DFT results

Formula & Space group & System & measured & Functional & Remark & Result \\
\hline
O4 Ru1 Ta1 & I4$_{1}$md & - & - & N12-SX & - & largest spin moment on one atom 0.821 μB \\
Al5 Nb3 & Cmmm & - & - & DFT-PBEsol & - & elastic Debye temperature 497.4 K \\
Hg1 Se1 & Cmc2$_{1}$ & - & Hg1 Se1 (F-43m): volume 28.15 Å³/atom (diffraction) & DFT-PBEsol & - & volume 29 Å³ per atom \\
In1 Pd2 Sr1 & P6$_{3}$/mmc & -0.5% axial strain in the [11$\bar{2}$0] direction & - & DFT-PBEsol & without LO-TO splitting & highest zone-center phonon frequency 192 cm⁻¹ \\